First-principles data

| crystal | symmetry | system | lab value | functional | remark | result |
|---|---|---|---|---|---|---|
| YNi2Sb2 | - | (100)-cut slab, about 9 Å thick (on the ordered crystal's own axes), with Cu for the outermost Ni | - | PBEsol | - | work function 4.3 eV |
| tetragonal TiCoGe2(100) surface | P4/nmm, tetragonal | 3.7 Å film | - | PBEsol+DMFT | - | calculated band gap 0.0 eV |
| ScBiO3 | P21/c | (001) surface, 15.0 Å film | - | r²SCAN | - | surface energy 0.5 J/m2 |
| orthorhombic HfZr2Au2NiAl3 | Amm2, orthorhombic | - | - | LDA | - | density of states within about 0.4 eV of the Fermi level 0.493 states/eV per atom |
| rhombohedral FePbO3 | R-3, rhombohedral | - | FePbO3 (charge-ordered orthorhombic perovskite superstructure, Cmcm): ordered moment 3.8 μB (for Fe, 2 K, neutron powder diffraction) | rev-vdW-DF2 | - | density of states within about 0.2 eV of the Fermi level 0.628 states/eV per atom; spin polarisation near the Fermi level -100 %; largest spin moment on one atom 1.626 μB |
| monoclinic Cd3AsI3 | Pm, monoclinic | substitutional zinc on the cadmium site (site 3 of 3), 1 in 12 | - | DD-r²SCANH | - | calculated widest gap near the Fermi level 2.442 eV; calculated gap between filled and empty levels 2.442 eV |
| full-Heusler FeCo2Ge | - | substitutional silver on the germanium site, 1 in 8 | - | r²SCAN | - | density of states within about 0.4 eV of the Fermi level 0.280 states/eV per atom; spin polarisation near the Fermi level 23.64 %; net spin moment of the cell 45.03 μB; largest spin moment on one atom 3.090 μB |
| Nb3W3Al2 | R32 | - | - | r²SCAN | - | volume 16 Å³/atom |
| tetragonal MgCdSi2P4 | I-4, tetragonal | substitutional mercury on the cadmium site, 1 in 4 | - | HSE06 | - | calculated widest gap near the Fermi level 2.150 eV; calculated gap between filled and empty levels 2.150 eV |
| hexagonal BiSF | P63mc, hexagonal | neutral sulfur interstitial, 24-atom cell, from the pure elements | - | LDA | doubtful: it includes the strain energy of another functional's geometry | formation energy 0.5 eV |
| hexagonal VCoSi(11-20) surface | P63mc, hexagonal | 7.7 Å film | - | PBEsol | - | work function 4.9 eV |
| In5GaP5As | P3m1 | neutral Ga vacancy, 48-atom cell | - | PBEsol | - | net spin moment of the cell 0.998 μB; largest spin moment on one atom 0.117 μB |